First-principles data

We ran PBE on Li2V3NbO8 (R-3m) and found that its density is 4.311 g/cm³, its mean distance to the nearest neighbour is 1.974 Å, its lattice constant a is 5.905 Å, its lattice constant c is 14.83 Å and its mean distance from the V site to its 6 nearest neighbours is 2.026 Å.
When orthorhombic Al2B4N5Sb (#38) is calculated with rev-vdW-DF2, the density is 3.175 g/cm³, the mean distance to the nearest neighbour is 1.603 Å, the lattice constant a is 5.392 Å, the lattice constant b is 2.620 Å, the lattice constant c is 21.40 Å and the mean distance from the Sb site to its first shell of neighbours is 2.383 Å.
We ran PBE on hexagonal lithium iodide and found that its density is 3.325 g/cm³, its mean distance to the nearest neighbour is 2.788 Å, its lattice constant a is 4.566 Å, its lattice constant c is 7.403 Å and its mean distance from the Li site to its 4 nearest neighbours is 2.790 Å. As measured, LiI (B1, Fm-3m) has a density of 4.06 g/cm³. As measured, LiI (P63mc) has a = 4.514, c = 7.311 Å (film, X-ray diffraction).
We ran PBE on hexagonal ordered Si0.5Ge0.5 (#194) and found that its density is 4.548 g/cm³, its mean distance to the nearest neighbour is 2.642 Å, its lattice constant a is 3.814 Å, its lattice constant c is 5.839 Å and its shortest distance from Si to another atom is 2.642 Å.